HSE12 gives the (110) surface of monoclinic ordered FrBr0.4I0.6 (#12) (10.1 Å film) a valence band maximum below the vacuum level of 6.00 eV. rev-vdW-DF2 gives a Sb-for-Si substitution (5-fold site) in orthorhombic ordered BaAl2Si1.5Ge0.5 (#21) (1 in 9) (remark: doubtful: it includes the strain energy of another functional's geometry) a substitution energy of 0.01 eV. SevenNet-l3i5 (machine-learned potential) gives a Mn-for-Ag substitution in cubic TiAg3NaTe4 (#215) (1 in 12) a substitution energy of 0.20 eV. MN15 predicts that orthorhombic ordered Pb2MgGeSe0.5S3.5 (#42) has a calculated band gap of 1.94 eV. DFT (r2SCAN) gives a Ti-for-Al substitution (site 3 of 7) in trigonal ordered Ga0.125Al0.875Sb (#156) (1 in 21) a substitution energy of 1.02 eV. r2SCAN+D3(BJ) gives Bi substituting for Sn in TiSnNbS6 (Cm) (16.7% Bi) a density of electronic states g(E) within roughly 0.4 eV on either side of the Fermi level of 0.310 states/eV per atom. hybrid DFT (HSE06) predicts that hexagonal Bi2HgHf6 (#189) has a cell volume per atom of 22.7 Å³ per atom. r2SCAN+SOC predicts that the (100) surface of monoclinic Au2Pd6Pt (#12) (16.7 Å film) has a density of electronic states g(E) within roughly 0.2 eV on either side of the Fermi level of 1.403 states/eV per atom. hybrid DFT (HSE06) gives an As-for-P substitution in orthorhombic BiMg2PO6 (#63) (1 in 4) a calculated largest E_g near the Fermi energy of 5.027 eV and a calculated energy of the lowest unoccupied state relative to the highest occupied state of 5.027 eV. hybrid DFT (HSE06) predicts that a (010) thin film of ordered GaP0.5As0.5 (about 14 Å thick ({11-20} on the underlying hexagonal axes)) has a calculated band gap of 1.13 eV. r2SCAN+SOC predicts that a neutral Sb vacancy defect in cubic PdSbF6 (#225) (32-atom cell, from the pure elements) has a defect formation energy of 6.79 eV. AM05 gives neutral antisite Mg on the La sublattice in tetragonal Sn6LaMg (#123) (32-atom cell, from the pure elements) (remark: doubtful: it includes the strain energy of another functional's geometry) a defect formation energy of 2.65 eV. DFT-PBEsol predicts that the (100) surface of Pt4CuGa (C2/m) (11.0 Å film) has a density of electronic states g(E) within roughly 0.2 eV on either side of the Fermi level of 0.734 states/eV per atom. HISS gives an atomically thin sheet of monoclinic CuC4N2H4Cl2 (#12) (3 layers) a m_h* (harmonic average over directions) of 1.065 mₑ and a largest on-site spin moment of 0.723 Bohr magnetons. HSE06+D3(BJ) gives a neutral Se vacancy (site 1 of 2) in Mo2S3Se (R3m) (36-atom cell) a calculated largest E_g near the Fermi energy of 0.720 eV and a calculated energy of the lowest unoccupied state relative to the highest occupied state of 0.720 eV. When Mo2S3Se (alloy, P63/mmc) is measured, the optical gap is 1.79 eV (1 layer, photoluminescence). hybrid DFT (HSE06) gives tetragonal Li4OBr2 (#139) an a-axis lattice constant of 3.900 Å, a lattice constant c of 13.84 Å, a ρ_calc of 3.212 g/cm3, a mean nearest-neighbor separation of 2.151 Å and a shortest interatomic distance d_min of 1.875 Å. r2SCAN+D3(BJ) predicts that a Ba-for-La substitution in rhombohedral La2MgGeO6 (#148) (1 in 6) has a substitution energy of 4.29 eV. DFT (r2SCAN) predicts that a vanadium-for-Hf substitution in monoclinic Ti3Hf2Si4 (#14) (1 in 8) has a density of electronic states g(E) within roughly 0.4 eV on either side of the Fermi level of 0.531 states/eV per atom. DFT (r2SCAN) predicts that the (100) surface of tetragonal IrLaSbO (#129) (8.4 Å film) has a γ_surf of 1.03 J/m². MS0 predicts that tetragonal Pd4Se (#114) (remark: doubtful: it includes the strain energy of another functional's geometry) has an enthalpy of formation of -0.15 eV atom⁻¹. hybrid DFT (HSE06) predicts that orthorhombic ordered Mg0.5Zn0.5SnTe2 (#42) has a calculated band gap of 0.79 eV. hybrid DFT (HSE06) gives Te substituting for Sb (site 2 of 2) in Y5ScSb6 (C2/m) (1 in 18) a density of electronic states g(E) within roughly 0.4 eV on either side of the Fermi level of 0.134 states/eV per atom. HLE16 gives a Li-for-Zn substitution in hexagonal ZnKSb (#187) (1 in 8) (remark: doubtful) a M_tot per cell of 0.388 Bohr magnetons and a largest on-site spin moment of 0.059 Bohr magnetons. DFT-PBEsol predicts that tetragonal ScSi2TaO8 (#119) has a CBM effective mass of 1.65 mₑ.